First-principles data

crystal, symmetry, case, method, remark, result, experiment
In2Ga2Al3N7, "R3m, no. 160", -, PET-OMat-S (machine-learned potential), -, mean atomic volume 12.4 Å3/atom, -
rutile-type IrO2, -, -3% uniaxial deformation along [001], DFT-PBEsol, -, ρ × λ parallel to the c axis 17.15 10⁻¹⁶ Ω m²; energy relative to the unstrained structure 14.85 meV per atom; uniaxial normal stress (compression negative) -14.50 GPa, -
SnSi5C6, P1, -, DFT-PBEsol, -, Γ-point frequency of the computational cell's topmost phonon branch 958.1 cm⁻¹; enthalpy of mixing ΔH_mix from the Imm2 end members SiC and SnC 59.71 meV per atom, -
Ba3Sr3As2PBr3, "Cm, no. 8", "biaxial ε_∥ = +2.4%, (010) plane", optB88-vdW, -, theoretical lowest direct band-gap energy E_dir 1.353 eV, -
BaAl2S4, "I422, no. 97", -, HSE06+BSE, -, RI at 589 nm (incl. excitons) 2.304, -
HfMoN2, P312, -, optB88-vdW, -, mean atomic volume 11.0 Å3/atom, -
LaY2Tl3Se6, C2/m, -, DFT-r2SCAN, doubtful, electron band mass 0.80 m0, -
Ti2NbAu, "P4/mmm, no. 123", -, DFT-PBEsol, -, single-crystal elastic constant C13 120.3 GPa; single-crystal elastic constant C33 216.8 GPa; single-crystal elastic constant C44 67.97 GPa; ν_H 0.355; longitudinal acoustic velocity (polycrystalline average) 4.769 km s⁻¹; transverse sound velocity v_t of the polycrystalline aggregate 2.259 km s⁻¹, -
Hg4BrCl5I2, Fmm2, -, rVV10, doubtful, hole conductivity effective mass (directional harmonic mean) 0.607 m0, -
YNi2Si2, "I4/mmm, no. 139", "biaxial ε_∥ = -1%, (110) plane", PET-OMAD-S (machine-learned potential), -, lowest zone-centre optic mode frequency (negative when imaginary) 126.2 cm⁻¹, -
Sc2InAlN4, "R3m, no. 160", -, DFT-PBEsol, -, mean atomic volume 10.8 Å3/atom, -
BaSr3SSe3, "Pmmm, no. 47", -, DFT-PBEsol, -, hole conductivity effective mass (directional harmonic mean) 0.439 m0; Voigt–Reuss–Hill shear modulus 28.11 GPa; VRH-averaged elastic modulus E 69.94 GPa; Γ-point frequency of the computational cell's topmost phonon branch 193.4 cm⁻¹; enthalpy of mixing ΔH_mix from the Pmmm end members Ba4SSe3 and Sr4SSe3 14.75 meV per atom; ν_H 0.244, -
GaTaO4, Cmmm, -, DFT (LDA), -, lowest zone-centre optic mode frequency (negative when imaginary) 104.2 cm⁻¹, -
Mg2HgZn2O5, R3m, -, DFT (LDA), doubtful: the gap is so narrow that the bands may be crossed or inverted, theoretical lowest direct band-gap energy E_dir 0.119 eV, -
CTe2, "Pa-3, no. 205", -, PBEsol+D3(BJ), without LO-TO splitting, ω_max(Γ) 1067 cm⁻¹, -
Au3Ag2, "C2/m, no. 12", "biaxial ε_∥ = +2.4%, (001) plane", DFT-HSE06, -, mean atomic volume 17.9 Å3/atom, -
SnGeSi6, "P-42m, no. 111", "biaxial ε_∥ = -1.2%, (001) plane", DFT (LDA), -, theoretical VBM–CBM gap 0.00 eV, -
YCuP, "P-6m2, no. 187", -, DFT-HSE06, -, "near-Fermi-level density of states (DOS, window half-width ≈ 0.2 eV) 0.369 states/eV per atom; average electron speed at the Fermi level 5.421 10⁵ m/s; Voigt–Reuss–Hill shear modulus 77.47 GPa; VRH-averaged elastic modulus E 189.0 GPa; single-crystal elastic constant C11 239.2 GPa; single-crystal elastic constant C12 85.71 GPa", -
SbAlO3, "Pm-3m, no. 221", -, GW (G₀W₀@HSE06), -, theoretical VBM–CBM gap 1.90 eV, -
Pb2Mg2SeSTe2, "Pm, no. 6", -, N12, -, hole conductivity effective mass (directional harmonic mean) 0.333 m0, -
Cu2Al3, "I4/mmm, no. 139", -, DFT-HSE06, -, "near-Fermi-level density of states (DOS, window half-width ≈ 0.2 eV) 0.292 states/eV per atom", -
NbCu5, "F-43m, no. 216", pressurized to 6 GPa, r2SCAN+rVV10, -, mean atomic volume 12.1 Å3/atom, -
Hf2ZrMoN4, Pmmm, -, DFT-r2SCAN, -, E_form -1.49 eV/atom, -
BaCaMg2, "P4/mmm, no. 123", -, DFT-r2SCAN, without LO-TO splitting, ω_max(Γ) 182 cm⁻¹, -
Cs5CuSbAs, "R3m, no. 160", -, DD-RSH-CAM, -, theoretical VBM–CBM gap 1.76 eV, -
Li2InBS4, I-4, -, PET-OMat-S (machine-learned potential), -, single-crystal elastic constant C44 33.46 GPa; ν_H 0.318; longitudinal acoustic velocity (polycrystalline average) 5.045 km s⁻¹; transverse sound velocity v_t of the polycrystalline aggregate 2.605 km s⁻¹; Debye temperature (elastic) 324.8 K, -
AuFeI4, I-4, on the lattice of AgFeI4, MACE-MPA-0 (machine-learned potential), -, lowest zone-centre optic mode frequency (negative when imaginary) 10.64 cm⁻¹, -
Cs2ThBr5I, I4mm, "+1.6% uniaxial strain along [100], other dimensions held", DFT-PBEsol, without LO-TO splitting, ω_max(Γ) 189 cm⁻¹, -
InTaO4, "Cmmm, no. 65", -, revTPSS, -, mean atomic volume 12.6 Å3/atom, InTaO4 (P2/c): volume 11.98 Å³/atom (diffraction)
BaP, "P-6m2, no. 187", -, LAK, doubtful: it includes the strain energy of another functional's geometry, E_form -1.11 eV/atom, -
Ta3Co2Cu, P-3m1, -, r2SCAN+rVV10, -, mean atomic volume 14.1 Å3/atom, -
PtCoO2, R-3m, -1.2% biaxial strain in the (0001) plane, DFT-PBEsol, -, lowest zone-centre optic mode frequency (negative when imaginary) 161.7 cm⁻¹, -